Task: estimate the PBE result for MgZn$_{4}$S$_{5}$ in R3m, #160.
Answer: Debye temperature from elastic constants 344.9 K

Q: What does HSEsol give for a sheet of CuInS2?
A: The calculated lowest direct band-gap energy E$_{dir}$ is 2.349 eV.

Task: estimate the PET-OMAD-S+D3(BJ) (machine-learned potential) result for Sn$_{3}$SiS$_{2}$Se$_{6}$ in P$\bar{3}$m1, #164.
Answer: G$_{VRH}$ 23.11 GPa, E$_{Hill}$ 59.31 GPa, elastic constant C$_{11}$ 116.9 GPa, elastic constant C$_{12}$ 39.75 GPa, elastic constant C$_{13}$ 28.98 GPa and elastic constant C$_{33}$ 41.29 GPa

Q: What does PW91 give for an ultrathin sheet of InTeI?
A: The electron affinity χ is 4.27 eV.

When HfO2 (phase not stated) is measured, the smallest direct gap is 5.9 eV.
Q: What does GW (G0W0@LDA) give for cubic HfO$_{2}$?
A: The calculated lowest direct band-gap energy E$_{dir}$ is 5.609 eV.

Q: What does PBEsol give for BaHgAs in P6$_{3}$/mmc, #194?
A: The mean density of states in a window of roughly ±0.2 eV centred on E$_{F}$ is 0.575 states/eV per atom.

In experiments on unstrained AlSb (F-43m), the smallest direct gap is 2.3 eV.
Task: estimate the HSE06@PBE result for zinc blende AlSb ((001) in-plane biaxial strain of -3.6%).
Answer: calculated lowest direct band-gap energy E$_{dir}$ 2.131 eV

Q: What does rev-vdW-DF2 give for PbGeS$_{2}$ in Pmc2$_{1}$, #26 (-1.5% uniaxial deformation along [100], cell otherwise fixed)?
A: The electron effective mass m* is 0.32 m0.

Q: What does r2SCAN give for zinc blende SiGe?
A: The theoretical density is 3.923 g/cm3, the average nearest-neighbour interatomic distance is 2.401 Å, the a is 5.545 Å and the minimum distance from Si to any other atom is 2.401 Å.

Q: What does PBE give for chalcopyrite AgAlSe$_{2}$ in I$\bar{4}$2d, #122 (at a pressure of 6 GPa) (remark: without LO-TO splitting)?
A: The highest optical phonon frequency at Γ is 381 cm⁻¹.

Q: What does RPBE give for LaAgZn in P$\bar{6}$m2, #187 (ε_[11$\bar{2}$0] = -1%, uniaxial)?
A: The mean density of states in a window of roughly ±0.2 eV centred on E$_{F}$ is 0.812 states/eV per atom, the strain energy per atom is 0.464 meV atom⁻¹ and the axial stress under uniaxial loading (tensile positive) is -0.557 GPa.

Task: estimate the RPBE result for VMoN$_{2}$ in P4/mmm, #123 (remark: doubtful: it includes the strain energy of another functional's geometry).
Answer: formation energy from the elements -0.51 eV/atom

Task: estimate the PBE result for LaFe$_{2}$P$_{2}$ in I4/mmm, #139 (biaxially strained by +1.6% in the (001) plane, cell otherwise fixed) (remark: doubtful).
Answer: strain energy per atom 8.399 meV atom⁻¹

Task: estimate the PBE result for Sr$_{2}$LaTaO$_{6}$ in P4/mmm, #123.
Answer: calculated band gap 0.00 eV

Task: estimate the PBE result for Rb$_{2}$CoSe$_{2}$ in Ibam, #72 (remark: not the ground state).
Answer: net magnetization 0.60 μ_B/atom

Task: estimate the PW91 result for LaYO$_{3}$ in P3m1, #156.
Answer: calculated lowest direct band-gap energy E$_{dir}$ 4.415 eV

Measurements on MnTe (Fm-3m) find a volume of 26.73 Å³/atom (diffraction).
Task: estimate the AM05 result for MnTe in P6$_{3}$/mmc, #194.
Answer: mean atomic volume 21.6 Å³/atom

Task: estimate the PBE+D3(BJ) result for In$_{3}$GaTe$_{2}$Se$_{2}$ in P3m1, #156 (-4.5% uniaxial deformation along [1$\bar{1}$00], cell otherwise fixed).
Answer: calculated band gap 0.47 eV

Task: estimate the LDA result for HfVN$_{2}$ in P4/mmm, #123 (spin polarization neglected).
Answer: mean density of states in a window of roughly ±0.4 eV centred on E$_{F}$ 0.753 states/eV per atom

Q: What does PBE give for MnFeNi$_{6}$ in P4/mmm, #123 ((001) in-plane biaxial strain of +1.6%)?
A: The strain perpendicular to the (001) plane is -1.794 %.

Q: What does PBEsol give for Li$_{2}$NbBiO$_{6}$ in R$\bar{3}$, #148 (ε_[0001] = -1.5%, uniaxial)?
A: The electron effective mass m* is 0.70 m0.

Q: What does PW91 give for alpha-Si$_{3}$N$_{4}$ (ε_[0001] = -0.5%, uniaxial)?
A: The hole effective mass (harmonic mean over directions) is 1.374 m0.

Task: estimate the r2SCAN+D3(BJ)-ATM+SOC result for LaThW2B8 in Amm2.
Answer: mean atomic volume 11.4 Å³/atom

Task: estimate the r2SCAN result for rhombohedral BiAlO$_{3}$ in R3c, #161.
Answer: formation energy from the elements -2.26 eV/atom

Task: estimate the BLYP result for CaBi$_{2}$Pb in P4/mmm, #123.
Answer: mean atomic volume 34.0 Å³/atom

Q: What does r2SCAN give for KRbMn$_{2}$O$_{3}$ in R$\bar{3}$m, #166 (at a pressure of 3 GPa)?
A: The mean atomic volume is 20.6 Å³/atom.

Task: estimate the r2SCAN result for Li$_{6}$SnWS$_{8}$ in P$\bar{4}$2m, #111 (lattice parameters set to Li$_{6}$GeWS$_{8}$ values) (remark: doubtful: the smearing may have much effect on the result).
Answer: calculated band gap 0.21 eV

Task: estimate the PBE result for Fe$_{7}$PtPd$_{6}$ in P4/mmm, #123 ((001) in-plane biaxial strain of +1.5%).
Answer: net magnetization 1.65 μ_B/atom

Q: What does HSE06 give for InCoF$_{4}$ in P$\bar{4}$3m, #215?
A: The largest local spin magnetic moment μ$_{spin}$ is 2.660 μB.

Q: What does vdW-DF-cx give for HgCd4Te5 in I-4 (remark: doubtful: the gap is so narrow that the bands may be inverted)?
A: The electron effective mass m* is 0.03 m0.

Experimentally, GeBi4Te7 (P-3m1) at ambient pressure has a = 4.353, c = 23.939 Å (300 K, powder XRD). Experimentally, GeBi4Te7 (hexagonal, P-3m1) at ambient pressure has a density of 7.61 g/cm³.
Task: estimate the rev-vdW-DF2 result for GeBi$_{4}$Te$_{7}$ in P$\bar{3}$m1, #164 (at a pressure of 3 GPa).
Answer: a 4.303 Å, lattice parameter c 23.32 Å, theoretical density 8.000 g/cm3, average nearest-neighbour interatomic distance 3.041 Å, shortest center-to-vertex distance in the Ge coordination polyhedron 2.963 Å and maximum first-shell bond length around germanium 2.963 Å

Task: estimate the PBE+U result for K$_{2}$CdCoF$_{6}$ in C2, #5.
Answer: net magnetization 0.30 μ_B/atom